{"formula": "InBNSb", "sg": "R3m", "case": "-1.5% strain applied along the [11-20] axis", "xc": "DFT-PBEsol", "volume [Å³ per atom]": 16.9}
{"formula": "WMoSe3Te", "sg": "P3m1", "case": "ε_biax = +2% in the (0001) plane", "xc": "PET-MAD-S 1.6+D3(BJ) (machine-learned potential)", "volume [Å³ per atom]": 22.5}
{"formula": "ZnTe", "sg": "P63mc", "case": "+1% biaxial strain in the (0001) plane", "xc": "PET-MAD-S 1.6+D3(BJ) (machine-learned potential)", "volume [Å³ per atom]": 28.4, "observed": "unstrained ZnTe (F-43m): volume = 28.22 Å³/atom (diffraction)"}
{"formula": "NbTi3Si4", "sg": "Pmmm", "xc": "DFT-PBEsol", "volume [Å³ per atom]": 14.6}
{"formula": "FeSi-type osmium monosilicide", "sg": "P213", "xc": "DFT-PBEsol", "volume [Å³ per atom]": 13.3, "observed": "volume = 13.22 Å³/atom (diffraction)"}
{"formula": "chalcopyrite CuAlS2", "sg": "I-42d", "xc": "CHGNet 0.3.0 (machine-learned potential)", "volume [Å³ per atom]": 18.7, "observed": "volume = 18.38 Å³/atom (diffraction)"}
{"formula": "PdGa2Si2", "sg": "P-3m1", "xc": "DFT (LDA)", "volume [Å³ per atom]": 16.8}
{"formula": "ZrSi2N4", "sg": "Pm", "xc": "DFT-PBE", "volume [Å³ per atom]": 12.4}
{"formula": "tetragonal Bi2Pd", "xc": "PBE+D3(BJ)", "volume [Å³ per atom]": 24.0, "observed": "volume = 24.46 Å³/atom (diffraction)"}
{"formula": "ReRu", "sg": "P3m1", "case": "ε_biax = +1.5% in the (0001) plane", "xc": "DFT-PBEsol", "volume [Å³ per atom]": 14.2}
{"formula": "rock-salt SnP", "sg": "Fm-3m", "case": "+3% uniaxial strain along [001]", "xc": "PET-MAD-S 1.6 (machine-learned potential)", "volume [Å³ per atom]": 21.8}
{"formula": "anatase-type stannic oxide", "case": "+1% strain applied along the [001] axis", "xc": "DFT (LDA)", "volume [Å³ per atom]": 13.5, "observed": "unstrained SnO2 (P42/mnm): volume = 11.91 Å³/atom (diffraction)"}
{"formula": "InGa3TeSe3", "sg": "P3m1", "case": "+2% uniaxial strain along [11-20]", "xc": "r2SCAN+D4", "volume [Å³ per atom]": 27.6}
{"formula": "TiZn", "sg": "Pm-3m", "case": "at 9 GPa", "xc": "PET-MAD-S 1.6 (machine-learned potential)", "volume [Å³ per atom]": 14.3}
{"formula": "W2MoO9", "sg": "Cmmm", "case": "ε_biax = -2% in the (001) plane", "xc": "PET-MAD-S 1.6 (machine-learned potential)", "volume [Å³ per atom]": 14.3}
{"formula": "germanium(II) sulfide", "sg": "R3m", "xc": "DFT-r2SCAN", "remark": "doubtful: it relaxed to a cell whose proportions differ from the given one's by over 8%", "volume [Å³ per atom]": 21.1, "observed": "GeS (Pnma): volume = 20.48 Å³/atom (diffraction)"}
{"formula": "Cu3PS4", "sg": "Pm", "case": "-0.8% biaxial strain in the (001) plane", "xc": "DFT (LDA)", "volume [Å³ per atom]": 16.5, "observed": "unstrained Cu3PS4 (Pmn21): volume = 17.52 Å³/atom (diffraction)"}
{"formula": "AuInSe2", "sg": "P3m1", "xc": "SevenNet-0 (machine-learned potential)", "volume [Å³ per atom]": 29.4}
{"formula": "cubic strontium tin oxide", "case": "-2% strain applied along the [001] axis", "xc": "PET-MAD-S 1.6+D3(BJ) (machine-learned potential)", "volume [Å³ per atom]": 13.1, "observed": "unstrained SrSnO3 (Pnma): volume = 13.07 Å³/atom (diffraction)"}
{"formula": "InGa2AlAs4", "sg": "R3m", "xc": "DFT-PBEsol", "volume [Å³ per atom]": 24.1}
{"formula": "phosphorus(III) iodide", "sg": "R-3", "xc": "DFT (LDA)", "remark": "doubtful: this method may have relaxed the cell to another structure than the given one", "volume [Å³ per atom]": 32.9}
{"formula": "GeSi3", "sg": "R3m", "case": "+1.2% biaxial strain in the (0001) plane", "xc": "MACE-MPA-0 (machine-learned potential)", "volume [Å³ per atom]": 21.5}
{"formula": "ZrTiSi2", "sg": "Pmmn", "xc": "DFT-PBE", "volume [Å³ per atom]": 16.7}
{"formula": "AgVP2", "sg": "R-3m", "xc": "DFT-PBEsol", "volume [Å³ per atom]": 14.7}